Calculated properties

Within r2SCAN, Pb2HgSnTeSe3 (No. 6) is found to have a volume of 29.3 Å^3/atom.

Rb8SiGeO8 (P1) was studied in MACE-MPA-0 (machine-learned potential), where its volume equals 21.5 Å^3/atom.

Within SevenNet-l3i5 (machine-learned potential), Pd2CoNiGe2 (No. 115) is found to have a volume of 13.9 Å^3/atom.

Within SevenNet-l3i5 (machine-learned potential), La2Rh2In (No. 64) (remark: doubtful: it relaxed to a cell whose proportions differ from the given one's by over 8%) is found to have a volume of 23.9 Å^3/atom.

TaNbSn2S4Se4 (No. 2) was studied in rVV10, where its volume equals 24.4 Å^3/atom.

Within MACE-MPA-0 (machine-learned potential), Y2FeGa6 (No. 225) is found to have a volume of 18.3 Å^3/atom.

Within PET-MAD-S 1.6 (machine-learned potential), Ti2PdZn (No. 139) is found to have a volume of 15.3 Å^3/atom.

Within rVV10, InGeTe3 (No. 162) is found to have a volume of 33.0 Å^3/atom.

TiNb4 (No. 87) was studied in SevenNet-0 (machine-learned potential), where its volume equals 18.0 Å^3/atom.

zirconium titanate (ZrTiO4) (No. 26) was studied in PET-OMat-S+D3(BJ) (machine-learned potential), where its volume equals 12.8 Å^3/atom.

Measurements on RuO2 (P42/mnm) find a volume of 10.45 Å³/atom (diffraction). Within PET-OMAD-S (machine-learned potential), rutile-type ruthenium dioxide is found to have a volume of 10.3 Å^3/atom.

MgCd2Se3 (C2/m) was studied in PBEsol, where its volume equals 21.7 Å^3/atom.

When CoPt (P4/mmm) is measured, the volume is 13.34 Å³/atom (diffraction). Within PBEsol, CoPt (No. 11) is found to have a volume of 12.9 Å^3/atom.

Experiment gives CsBeF3 (Pnma) a volume of 18.54 Å³/atom (diffraction). Within r2SCAN, CsBeF3 (P212121) is found to have a volume of 18.3 Å^3/atom.

Within PBEsol, Hf2SnGeO8 (No. 119) is found to have a volume of 12.3 Å^3/atom.

Within rev-vdW-DF2, Sn2TiTe3Se3 (P1) is found to have a volume of 28.0 Å^3/atom.

Within r2SCAN+D3(BJ), ScSCl (Pmmn) is found to have a volume of 22.9 Å^3/atom.

Pb2HgO2Cl2 (No. 12) was studied in PBEsol, where its volume equals 21.6 Å^3/atom.

Within PBEsol, RhCoAl2 (No. 123) is found to have a volume of 12.3 Å^3/atom.

Within PET-OMat-S (machine-learned potential), In2Ga2N3As (No. 8) is found to have a volume of 16.6 Å^3/atom.

Within PBEsol, TiW2 (No. 139) is found to have a volume of 15.6 Å^3/atom.

Within r2SCAN, HfGeSe4 (No. 88) is found to have a volume of 22.7 Å^3/atom.

Within PBEsol, LiCa5Zn5Sn (No. 44) is found to have a volume of 22.6 Å^3/atom.

Within Stillinger-Weber (force field), Hg4Zn2Se3S3 (No. 8) is found to have a volume of 24.7 Å^3/atom.